{"compound": "Nb2Hf2CN2", "space_group": "Imm2, #44", "method": "GGA-PBEsol", "ΔE_f [eV atom⁻¹]": -1.18}
{"compound": "Au2In3", "space_group": "P63/mmc", "system": "(0001) surface, 13.2 Å film", "method": "r2SCAN meta-GGA", "E_vac − E_F [eV]": 3.83}
{"compound": "AgSn2Bi", "space_group": "P21/m", "system": "(010) surface, 13.0 Å film", "method": "r2SCAN meta-GGA", "DOS near E_F (about ±0.2 eV) [states/eV per atom]": 0.574}
{"compound": "Ca2PdAu", "system": "(110) film, about 10 Å thick", "method": "r2SCAN meta-GGA", "DOS near E_F (about ±0.2 eV) [states/eV per atom]": 0.419}
{"compound": "CdSr2Ge2OS6", "space_group": "P-421m, #113", "method": "r2SCAN meta-GGA", "remark": "doubtful", "harmonic mean of the directional hole effective masses [m₀]": 1.344}
{"compound": "cubic dicalcium stannide(311) slab", "system": "11.3 Å thick layer", "method": "HSE06 hybrid DFT", "calculated E_g [eV]": 0.00, "experiment": "bulk Ca2Sn (PbCl2 type, Pnma): band gap = 0.9 eV"}
{"compound": "Nb2CoAl3", "space_group": "P63/mmc", "system": "(10-10) surface, 4.4 Å film", "method": "HSE06 hybrid DFT", "magnetization M [Bohr magnetons per atom]": 0.16}
{"compound": "VPd3", "space_group": "Pm-3m", "method": "r2SCAN meta-GGA", "remark": "not the ground state", "ΔE_f [eV atom⁻¹]": -0.27}
{"compound": "SrN6(010) slab", "space_group": "Fddd, #70", "system": "5.7 Å thick layer", "method": "HSE06 hybrid DFT", "calculated E_g [eV]": 5.25}
{"compound": "La6InSn2", "space_group": "P-62m", "system": "(10-10) surface, 7.5 Å film", "method": "HSE06 hybrid DFT", "calculated E_g [eV]": 0.00}
{"compound": "CuSrF4", "space_group": "I4/mcm, #140", "system": "Cl dopant on a F site (Cl_F), 1 out of 16", "method": "PBEsol+D3(BJ)", "remark": "doubtful: it includes the strain energy of another functional's geometry", "energy of substitution [eV]": 2.00}
{"compound": "Zn5SSe4", "space_group": "I-4, #82", "method": "WC", "calculated maximum bandgap in the neighbourhood of the Fermi energy [eV]": 1.530, "calculated gap between the highest occupied and lowest unoccupied levels [eV]": 1.530, "experiment": "ZnS0.2Se0.8 (P63mc): band gap = 2.84 eV (nanostructure, UV-vis absorption edge)"}
{"compound": "VTaSi(001) slab", "space_group": "Pnma, #62", "system": "11.8 Å thick layer", "method": "DFT-LDA", "DOS near E_F (about ±0.2 eV) [states/eV per atom]": 0.628}
{"compound": "MgNaRb2F6", "space_group": "Fm-3m, #225", "method": "r2SCAN meta-GGA", "DOS near E_F (about ±0.4 eV) [states/eV per atom]": 1.425}
{"compound": "Sc2Se", "space_group": "P63/mmc, #194", "system": "Ta dopant on a Sc site (Ta_Sc), 1 out of 16", "method": "r²SCAN+rVV10", "remark": "doubtful: it includes the strain energy of another functional's geometry", "energy of substitution [eV]": 1.41}
{"compound": "Sn3Zr2S5Se5", "space_group": "P3m1, #156", "method": "r²SCAN+D3(BJ)", "unit-cell parameter a [Å]": 3.740, "lattice parameter c [Å]": 30.30}
{"compound": "Ba7Al4Ge9", "space_group": "Fmm2", "system": "neutral Ge vacancy (site 2 of 5), 40-atom cell, from the pure elements", "method": "r2SCAN meta-GGA", "formation energy [eV]": 1.68}
{"compound": "Co2Ni7", "space_group": "P-31m", "method": "MACE-MPA-0 (machine-learned potential)", "remark": "without LO-TO splitting", "highest phonon wavenumber at q = 0 (without LO–TO splitting) [cm^-1]": 254}
{"compound": "Ga2WTi2", "space_group": "P4/mbm, #127", "method": "MACE-MPA-0 (machine-learned potential)", "ΔE_f [eV atom⁻¹]": -0.32}
{"compound": "Ca6O5F", "space_group": "C2/m, #12", "method": "r2SCAN meta-GGA", "unit-cell parameter a [Å]": 5.885, "cell length b [Å]": 10.19, "lattice parameter c [Å]": 5.881, "crystallographic density D_x [g/cm^3]": 3.391, "average nearest-neighbor distance [Å]": 2.353, "angle between the a and c axes of the conventional cell [deg]": 109.5}
{"compound": "As2PS6", "space_group": "P-31m, #162", "method": "PET-MAD-S 1.6 (machine-learned potential)", "remark": "doubtful: it includes the strain energy of another functional's geometry", "excess enthalpy over a mechanical mixture of P-3m1 AsS2 and P-3m1 PS2 [meV per atom]": -32.11}
{"compound": "SiC2N4", "space_group": "Pn-3m, #224", "system": "Li dopant on a C site (Li_C), 1 out of 16", "method": "PET-OMat-S (machine-learned potential)", "energy of substitution [eV]": 4.47}
{"compound": "CdAgCuI4", "space_group": "C2, #5", "method": "HLE16", "harmonic mean of the directional hole effective masses [m₀]": 1.206}
{"compound": "AlCoRhRu(11-20) slab", "space_group": "P3m1, #156", "system": "5.4 Å thick layer", "method": "PBEsol+DMFT", "calculated E_g [eV]": 0.00}